{"compound": "Mn₃FeLi₂O₈", "space_group": "R3̄m", "method": "PBE+U", "volume per atom [Å^3/atom]": 11}
{"compound": "Al₂Co", "space_group": "Cmmm", "system": "at p = 15 GPa", "method": "GGA-PBE", "volume per atom [Å^3/atom]": 12}
{"compound": "In₅P₃Sb₂", "space_group": "I4̄m2", "method": "GGA-PBE", "enthalpy of formation [eV atom⁻¹]": -0.2}
{"compound": "SnO", "system": "sheet, -1% biaxial strain in its plane", "method": "SevenNet-l3i5 (machine-learned potential)", "E_strain [meV/atom]": 1.708, "average in-plane stress σ_2D (+ tensile, − compressive) [N/m]": -0.737}
{"compound": "TiHfB₂", "space_group": "Pmc2₁", "system": "ε_[100] = -2%, uniaxial", "method": "GGA-PBEsol", "longest B–neighbour distance in the first coordination sphere [Å]": 1.805, "mean transverse normal strain [%]": 0.329}
{"compound": "RuCrCl6", "system": "sheet", "method": "PBE+D2", "workfunction [eV]": 5.9}
{"compound": "Na3As-type Na₃Sb", "method": "CHGNet 0.3.0 (machine-learned potential)", "volume per atom [Å^3/atom]": 30, "measured": "volume = 29.48 Å³/atom (diffraction)"}
{"compound": "Mg₄SeTe₃", "space_group": "P3m1", "system": "ε_biax = -1.5% in the (0001) plane", "method": "HSE06@PBE", "computed band gap [eV]": 2.8}
{"compound": "rock-salt PbTe", "space_group": "Fm3̄m", "system": "ε_biax = +0.8% in the (111) plane", "method": "DFT-LDA", "remark": "without LO-TO splitting", "highest-frequency Γ mode without LO–TO splitting [cm^-1]": 48, "measured": "unstrained PbTe (Fm-3m): highest zone-centre phonon = 31.69 cm⁻¹ (300 K, zone-centre TO phonon)"}
{"compound": "stannite SnZnCu₂S₄", "system": "ε_[001] = -0.8%, uniaxial", "method": "revPBE+D3(BJ)", "volume per atom [Å^3/atom]": 19, "measured": "unstrained SnZnCu2S4 (I-4): volume = 20.02 Å³/atom (293 K, diffraction)"}
{"compound": "SnGeSe₄", "space_group": "P2/m", "system": "ε_[001] = -1%, uniaxial", "method": "PBE+D3(BJ)", "volume per atom [Å^3/atom]": 24}
{"compound": "TlCu₂Se₂O₁₀", "space_group": "C2/m", "method": "DFT-LDA", "volume per atom [Å^3/atom]": 13}